Calculated properties

Crystal, Symmetry, System, Functional, Remark, Result, lab value
cubic Cs2Te, Fm-3m, -, r2SCAN+rVV10, -, net moment 0.0 μB/atom, -
CoNi, R-3m, -, r²SCAN, -, density 9.22 g/cm³; energy above competing phases 31 meV/atom; cohesive energy 4.67 eV/atom; states at Fermi level 1.01 per eV per atom, -
triclinic Hg2CdO2(SO4), P-1, -, PBE, -, volume 16 Å³/atom, volume = 14.59 Å³/atom (diffraction)
Li2HgGeO4, I-42m, -, r2SCANh, -, net moment 0.0 μB/atom, -
cubic Rb2ReBr6, Fm-3m, -, r2SCAN+rVV10, -, volume 31 Å³/atom, -
monoclinic Sr4Cu2Fe2O9, C2/m, -, r2SCAN+rVV10, -, net moment 0.0 μB/atom, -
rhombohedral AgHgF3, R3c, -, r²SCAN, -, energy of formation -1.4 eV/atom, -
monoclinic ZrIBr, P2_1/m, "gap: HSE06, wavelength: 589, thickness: 500", "r2SCAN+rVV10 with independent particles and HSE06's gap, where absorption reaches 1 per μm", "by direct transitions alone, 0.15 eV above the indirect gap", photon energy at which absorption reaches 1 per μm 0.80 eV, -
tetragonal Cs2SnSiTe4, I-42m, -, HSE06, -, calculated least direct gap 1.84 eV, -
monoclinic CuBeInS3, P2_1, -, r²SCAN, -, net moment 0.0 μB/atom, -
tetragonal AcVO4, I4_1/amd, -, HSE06, -, calculated least direct gap 4.74 eV, -
cubic perovskite CsYbF3, Pm-3m, -, HSE06, -, calculated least direct gap 1.84 eV, -